DFT results

| formula | symmetry | system | theory | remark | result | lab value |
|---|---|---|---|---|---|---|
| NbTa₅C₆ | C2/m | uniaxial strain ε = +0.8% along [100] | DFT-r2SCAN | - | density of states within about 0.4 eV of the Fermi energy 0.306 states/eV per atom; strain energy 1.111 meV atom⁻¹; σ (uniaxial, tension positive) 3.891 GPa | - |
| ZrGe2 | Cmcm | - | DFT-PBEsol | - | V/N 18 Å³/atom | volume 17.78 Å³/atom (diffraction) |
| Ni₅Co₃Si₃Ge | Pm | under +1.12% shear between [001] and [100] | DFT-PBEsol | - | calculated E_gap 0.0 eV | - |
| Pb₂SSe | P3m1 | - | DFT-HSE06 | - | calculated E_gap 1.7 eV | PbS0.5Se0.5 (alloy, Fm-3m): band gap 0.33 eV (300 K) |
| Al₃Ga₂In₂As₇ | I4̄m2 | - | DFT-PBE | - | electron effective mass m* 0.04 mₑ | - |
| B2 TiNi | - | - | DFT-PBEsol | - | heat of formation -0.4 eV/atom | formation enthalpy -67 kJ/mol, or -0.347 eV/atom (B2) |
| Al₈Cu₂Ni₅Ir | Cmmm | uniaxial strain ε = +2.4% along [100] | DFT-PBEsol | - | density of states within about 0.4 eV of the Fermi energy 0.363 states/eV per atom; strain energy 1.016 meV atom⁻¹; σ (uniaxial, tension positive) 1.253 GPa | - |
| PdBi | R3̄m | - | MACE-MPA-0 (machine-learned potential) | - | energy difference ΔE with respect to the Cmc21 phase 158.5 meV atom⁻¹ | - |
| Cr₂O₃ | R3̄c | - | DFT-PBEsol | - | V/N 9 Å³/atom | volume 9.64 Å³/atom (diffraction) |
| MoNbO₅ | Amm2 | - | HSEsol | - | calculated E_gap 0.0 eV | - |
| AlTi₃N₄ | Pm3̄m | - | LAK | - | calculated E_gap 0.0 eV | - |
| CdMg₃F₈ | Cmmm | uniaxial strain ε = +3% along [100] | PBE0@PBE | - | calculated E_gap 7.8 eV | - |
| Mn₃SbO₄F₃ | R3 | - | PBE+U | - | highest spin moment of any atom 4.620 Bohr magnetons | - |
| Au4Ag2Pd3Sb3 | P3m1 | - | MACE-MPA-0 (machine-learned potential) | - | heat of formation 0.1 eV/atom | - |
| InAu | Pm3̄m | - | rSCAN | doubtful: it includes the strain energy of another functional's geometry | energy difference ΔE with respect to the Cmmm phase 34.55 meV atom⁻¹ | - |
| Al₂Mg₃N₄ | C2/c | uniaxially strained by +2.4% along [100], zero transverse strain | r2SCAN0 | - | calculated E_gap 5.1 eV | - |
| InSbTe3 | - | sheet | DFT-PBE | doubtful | conduction band minimum below the vacuum level 4.6 eV | - |
| Nb2WMoS8 | Pmm2 | -1% biaxial strain in the (010) plane | DFT-r2SCAN | - | density of states within about 0.4 eV of the Fermi energy 0.406 states/eV per atom | - |
| PbSiBi2 | P3m1 | - | DFT-PBEsol | - | V/N 33 Å³/atom | - |
| CuMnSb | I-4m2 | - | DFT-PBEsol | - | heat of formation 0.1 eV/atom | - |
| ScCd2 | Fd-3m | - | DFT-PBEsol | - | density of states within about 0.2 eV of the Fermi energy 1.118 states/eV per atom | - |
| WReMoNbS₈ | Pmm2 | +1% (010) biaxial strain | r2SCAN+D3(BJ) | - | calculated E_gap 0.0 eV | - |
| In₃TiO₆ | R3 | - | PET-OMat-S (machine-learned potential) | - | minimum optical phonon frequency ω_min at the Γ point (imaginary modes negative) 102.4 cm⁻¹ | - |
| PbSn₂Si₅ | Pm | - | GFN1-xTB (tight binding) | - | V/N 26 Å³/atom | - |
| MoSe2 | - | sheet | r2SCAN+rVV10+SOC | - | heat of formation -0.7 eV/atom | - |
| ZnSe | P63mc | on the lattice of ZnS | DFT-PBE | - | calculated E_gap 1.8 eV | unstrained ZnSe (F-43m): band gap 2.8 eV (0 K) |
| MoZrCN | P3m1 | uniaxial strain ε = -3% along [0001] | DFT-PBEsol | - | density of states within about 0.2 eV of the Fermi energy 0.700 states/eV per atom; avg. Fermi velocity vF 3.056 10⁵ m/s; σ (uniaxial, tension positive) -8.826 GPa | - |
| Sn₈CuAu | C222 | - | DFT-PBEsol | - | heat of formation 0.0 eV/atom | - |
| Mn₂SeTe | P6̄m2 | - | MACE-MPA-0 (machine-learned potential) | - | isotropic shear modulus μ (Hill approximation) 24.02 GPa; isotropic Young's modulus in the Voigt–Reuss–Hill (VRH) scheme 61.28 GPa; polycrystalline Poisson's ratio ν (Hill average) 0.276; polycrystalline longitudinal sound velocity 3.585 km s⁻¹; polycrystalline transverse sound velocity 1.996 km s⁻¹; θD from elastic constants 236.9 K | - |
| Ag₂PNS₄ | Cm | +0.8% (001) biaxial strain | PBE+D3(BJ) | - | V/N 19 Å³/atom | - |
| D022 TaAl3 | I4/mmm | - | DFT-PBE | - | density 6.818 g/cc; mean nearest-neighbour distance 2.728 Å; lattice parameter a 3.859 Å; cell length c 8.567 Å; mean Ta-site bond distance (CN = 12) 2.831 Å | density 7.02 g/cm³ (given as specific gravity), a = 3.84 Å (tI8) |
| RuHfSr₂O₆ | C2/m | - | DFT-PBE | - | lattice parameter a 9.866 Å; b 5.698 Å; cell length c 5.736 Å; density 6.960 g/cc; mean nearest-neighbour distance 2.124 Å; angle β between the conventional lattice vectors a and c 125.4 degrees | - |